When BiNaCs2F6 in Fm-3m, no. 225 is calculated with DFT (r2SCAN), the average volume per atom is 19.1 Å³ per atom. In the lab, it shows a volume of 19.40 Å³/atom (diffraction). When In2NAs in R3m, no. 160 is calculated with PET-MAD-S 1.6 (machine-learned potential), the average volume per atom is 21.4 Å³ per atom. We ran DFT-PBEsol on KNaTa2S6 in P4/mmm and found that its average volume per atom is 22.0 Å³ per atom. We ran SevenNet-0 (machine-learned potential) on NbHfO4 in P-4m2, no. 115 (under 20 GPa pressure) and found that its average volume per atom is 10.1 Å³ per atom. We ran DFT-PBE on Ga3AlP3As in Cm (+2.4% biaxial strain in the (001) plane) and found that its average volume per atom is 22.1 Å³ per atom. We ran PET-OMAD-S+D3(BJ) (machine-learned potential) on Ga2SeS in R3m and found that its average volume per atom is 21.4 Å³ per atom. When Al5GaSb6 in Pmm2, no. 25 is calculated with DFT (r2SCAN), the average volume per atom is 29.4 Å³ per atom. We ran AM05 on MgZrS3 in P1 and found that its average volume per atom is 21.8 Å³ per atom. We ran DFT-PBEsol on TiGeO4 in P63mc, no. 186 and found that its average volume per atom is 22.6 Å³ per atom. When NiPd5GeSi2 in Amm2, no. 38 is calculated with DFT (r2SCAN), the average volume per atom is 14.0 Å³ per atom. When 4H-ZnS in P63mc (started as P63mc (form 1)) is calculated with PBE+D3, the average volume per atom is 19.9 Å³ per atom. In the lab, it shows a volume of 19.81 Å³/atom (4-layer polytype, diffraction). When VMn3Na2O8 in R-3m, no. 166 is calculated with DFT-PBEsol, the average volume per atom is 10.7 Å³ per atom. When YGa2AlN4 in Pm (-2.4% biaxial strain in the (001) plane) is calculated with PET-OMat-S (machine-learned potential), the average volume per atom is 12.6 Å³ per atom. When AlSc3N4 in R-3m, no. 166 (uniaxially strained by -0.8% along [0001]) is calculated with PET-MAD-S 1.6+D3(BJ) (machine-learned potential), the average volume per atom is 10.3 Å³ per atom. When AlGaNP in P3m1, no. 156 (uniaxially strained by -2% along [11-20]) is calculated with MACE-MPA-0+D3(BJ) (machine-learned potential), the average volume per atom is 15.2 Å³ per atom. We ran DFT-PBEsol on Sn3Si in P-6m2, no. 187 and found that its average volume per atom is 30.6 Å³ per atom. We ran SevenNet-l3i5 (machine-learned potential) on SnHfBa2Se6 in P-3m1, no. 164 and found that its average volume per atom is 29.9 Å³ per atom. We ran DFT (r2SCAN) on AlIn3P2N2 in Cm, no. 8 and found that its average volume per atom is 19.0 Å³ per atom. We ran PBE+D3(BJ) on SnPtS4 in P2/m and found that its average volume per atom is 20.0 Å³ per atom. We ran PW91 on Cd2AsCl in P3m1, no. 156 (-2.4% biaxial strain parallel to (0001)) and found that its average volume per atom is 30.1 Å³ per atom. When rock-salt CaSe in Fm-3m is calculated with DFT-PBEsol, the average volume per atom is 25.4 Å³ per atom. We ran DFT-PBEsol on Al4CdMgO8 in F-43m, no. 216 and found that its average volume per atom is 10.1 Å³ per atom. We ran PBE+U on CoCr2TlO6 in C2/m, no. 12 and found that its average volume per atom is 12.3 Å³ per atom. When CuPt2Fe in Pmmm, no. 47 (uniaxially strained by -1% along [010]) is calculated with EAM (force field), the average volume per atom is 12.8 Å³ per atom. When GeScSbSe4 in I-4m2, no. 119 is calculated with DFT-PBEsol, the average volume per atom is 24.3 Å³ per atom. When WMg3S6 in Fm-3m, no. 225 is calculated with DFT-PBEsol, the average volume per atom is 21.0 Å³ per atom. When AlGaNAs in P3m1, no. 156 (-2% biaxial strain parallel to (0001)) is calculated with DFT (LDA), the average volume per atom is 15.7 Å³ per atom. We ran DFT-PBE on Bi2InTl in P4/mmm, no. 123 and found that its average volume per atom is 31.4 Å³ per atom. When Sn3HfSe8 in I-42m, no. 121 is calculated with DFT (r2SCAN), the average volume per atom is 25.8 Å³ per atom. We ran MACE-MPA-0 (machine-learned potential) on L12-ordered PtFe3 (under 3 GPa pressure) and found that its average volume per atom is 12.9 Å³ per atom. When PtFe3 (Pm-3m) at ambient pressure is measured, the volume is 12.97 Å³/atom (diffraction). When Ni3Co3Mn2 in Pmm2, no. 25 is calculated with DFT (r2SCAN) (remark: doubtful: it relaxed to a cell whose proportions differ from the given one's by over 8%), the average volume per atom is 11.4 Å³ per atom. We ran DFT-PBEsol on Sn6LaCa in P4/mmm, no. 123 (+2% biaxial strain parallel to (110)) and found that its average volume per atom is 26.8 Å³ per atom.